As measured, SrTaNO2 (I4/mcm) has an optical gap of 2.1 eV (perovskite, powder, 298 K, diffuse reflectance onset). Within WC, perovskite SrTaNO2 (I4/mcm) is found to have a calculated band gap of 0.80 eV.
Hf2ZrS4Se2 (C2/m) was studied in PBE+D3(BJ), where its calculated band gap equals 0.56 eV.
The (11-20) surface plane of ordered Hf0.5Zr0.5N (P-6m2) (9.4 Å thin film) was studied in optB88-vdW, where its calculated band gap equals 0.00 eV.
Experimentally, GaS (beta-GaS, hexagonal layered, P63/mmc) has a band gap of 2.44 eV (few layers, 10.3 nm, spectroscopic imaging ellipsometry). Within r2SCAN+D3(BJ)-ATM, a sheet of β-GaS (P63/mmc) (4 layers) is found to have a calculated band gap of 2.11 eV.
Within PBE, the (11-20) surface of SnGeSeTe (R3m) (4.2 Å film) is found to have a calculated band gap of 1.00 eV.
Within PBEsol, B2NiTa (Pnma) is found to have a calculated band gap of 0.00 eV.
The (100) surface of GeSiO4 (P-421m) (8.7 Å film) was studied in LDA, where its calculated band gap equals 2.67 eV.
Within HSE06@PBE, a film, in (010) orientation, of AlAs3GaIn (t_film ≈ 10 Å, surface ∥ parent {100}_tet, Sb replacing the outermost As) is found to have a calculated band gap of 0.86 eV.